{"formula": "CuPt-ordered GaAlAs₂", "xc": "HSE06+D3", "computed smallest direct band-gap energy Eg,dir [eV]": 1.93, "crystal density [g/cm^3]": 4.63, "formation energy ΔEcp relative to the most competing phases [meV/atom]": 4}
{"formula": "Cs₂PbO₃", "sg": "Cmcm, No. 63", "xc": "HSE", "computed smallest direct band-gap energy Eg,dir [eV]": 2.90}
{"formula": "Ag₂MnSnS₄", "sg": "Pmn2₁, No. 31", "xc": "HSE", "computed smallest direct band-gap energy Eg,dir [eV]": 1.71}
{"formula": "Cu₂GeTe₂S", "sg": "Cmc2₁, No. 36", "xc": "HSE", "computed smallest direct band-gap energy Eg,dir [eV]": 0.62}
{"formula": "magnesium chromite", "sg": "Fd3̄m, No. 227", "xc": "HSE", "computed smallest direct band-gap energy Eg,dir [eV]": 4.76, "observed": "MgCr2O4 (Fd-3m): optical gap = 1.95 eV (nanostructure, diffuse reflectance)"}
{"formula": "AgCu₂SbS₄", "sg": "Pmn2₁, No. 31", "xc": "HSE", "computed smallest direct band-gap energy Eg,dir [eV]": 0.54}
{"formula": "Zn₄Se₃S", "sg": "P4̄3m, No. 215", "xc": "HSE", "computed smallest direct band-gap energy Eg,dir [eV]": 2.64}
{"formula": "Mg2CrNb2O8", "sg": "C2/c", "xc": "HSE", "computed smallest direct band-gap energy Eg,dir [eV]": 0.87}
{"formula": "Li7TaO6", "sg": "R3", "xc": "HSE", "computed smallest direct band-gap energy Eg,dir [eV]": 6.36}
{"formula": "PSe₂", "sg": "P2₁, No. 4", "xc": "HSE", "computed smallest direct band-gap energy Eg,dir [eV]": 1.69}
{"formula": "CuPdF₄", "sg": "P2₁/c, No. 14", "xc": "r²SCAN", "computed smallest direct band-gap energy Eg,dir [eV]": 0.71}
{"formula": "scandium disilicate", "sg": "P2₁/c, No. 14", "xc": "HSE", "computed smallest direct band-gap energy Eg,dir [eV]": 6.69}
{"formula": "cubic promethium oxide", "xc": "HSE", "remark": "4f levels left out", "computed smallest direct band-gap energy Eg,dir [eV]": 5.26}
{"formula": "CuIn₃Sb₂Te₂", "sg": "P4̄m2, No. 115", "xc": "HSE", "computed smallest direct band-gap energy Eg,dir [eV]": 0.51, "crystal density [g/cm^3]": 5.73, "formation energy ΔEcp relative to the most competing phases [meV/atom]": 9}
{"formula": "Ca₂Ge₃O₈", "sg": "C2/m, No. 12", "xc": "r2SCAN+U", "computed smallest direct band-gap energy Eg,dir [eV]": 4.23, "computed fundamental gap including spin–orbit effects [eV]": 3.89}
{"formula": "Nd₃BiO₆", "sg": "R3̄, No. 148", "xc": "HSE", "remark": "4f levels left out", "computed smallest direct band-gap energy Eg,dir [eV]": 3.86}
{"formula": "InSnS3", "sg": "P-31m", "xc": "r2SCAN+rVV10", "computed smallest direct band-gap energy Eg,dir [eV]": 1.38}
{"formula": "LaAuO₃", "sg": "P2₁/c, No. 14", "xc": "HSE", "computed smallest direct band-gap energy Eg,dir [eV]": 3.62, "computed fundamental gap including spin–orbit effects [eV]": 3.58}
{"formula": "RaCr2O6", "sg": "C2/m", "xc": "r2SCAN+U", "computed smallest direct band-gap energy Eg,dir [eV]": 2.17, "computed fundamental gap including spin–orbit effects [eV]": 2.13}
{"formula": "stillwellite-type PrGeBO5", "sg": "P31", "xc": "HSE", "remark": "4f levels left out", "computed smallest direct band-gap energy Eg,dir [eV]": 6.09}
{"formula": "barite-type barium selenate", "xc": "HSE06+D3", "computed smallest direct band-gap energy Eg,dir [eV]": 6.43, "computed fundamental gap including spin–orbit effects [eV]": 6.39, "crystal density [g/cm^3]": 5.03, "formation energy ΔEcp relative to the most competing phases [meV/atom]": -145}
{"formula": "ZrVO₄", "sg": "P2/c, No. 13", "xc": "HSE", "computed smallest direct band-gap energy Eg,dir [eV]": 3.02}
{"formula": "Mg₂CdZn₂S₅", "sg": "I4̄m2, No. 119", "xc": "HSE", "computed smallest direct band-gap energy Eg,dir [eV]": 3.43}
{"formula": "Zn₂Al₂S₅", "sg": "C2, No. 5", "xc": "HSE", "computed smallest direct band-gap energy Eg,dir [eV]": 4.05, "crystal density [g/cm^3]": 3.03, "formation energy ΔEcp relative to the most competing phases [meV/atom]": 31}
{"formula": "Ti₂O(PO₄)₂", "sg": "C2/m, No. 12", "xc": "r²SCAN", "computed smallest direct band-gap energy Eg,dir [eV]": 3.11}
{"formula": "hexagonal InGaO₃", "sg": "P6₃/mmc, No. 194", "xc": "HSE", "computed smallest direct band-gap energy Eg,dir [eV]": 3.55, "observed": "InGaO3 (β-Ga2O3 type, C2/m): band gap = 3.3 eV (approximate)"}
{"formula": "AsSe₂", "sg": "C2, No. 5", "xc": "HSE", "computed smallest direct band-gap energy Eg,dir [eV]": 1.87, "computed fundamental gap including spin–orbit effects [eV]": 1.72}
{"formula": "KPt₄O₈", "sg": "C2/m, No. 12", "xc": "HSE", "computed smallest direct band-gap energy Eg,dir [eV]": 2.14, "crystal density [g/cm^3]": 7.17, "formation energy ΔEcp relative to the most competing phases [meV/atom]": 23}
{"formula": "BeSnSb₂", "sg": "I4̄2d, No. 122", "xc": "HSE06+D3", "computed smallest direct band-gap energy Eg,dir [eV]": 0.70, "crystal density [g/cm^3]": 5.81, "formation energy ΔEcp relative to the most competing phases [meV/atom]": 18}
{"formula": "P₄ON₆", "sg": "Pnnm, No. 58", "xc": "HSE", "computed smallest direct band-gap energy Eg,dir [eV]": 6.34}
{"formula": "Bi2GeTe4", "sg": "R-3m", "xc": "HSE", "computed smallest direct band-gap energy Eg,dir [eV]": 0.83, "observed": "optical gap = 0.23 eV (298 K)"}
{"formula": "tolovkite (IrSbS)", "xc": "HSE", "computed smallest direct band-gap energy Eg,dir [eV]": 2.33}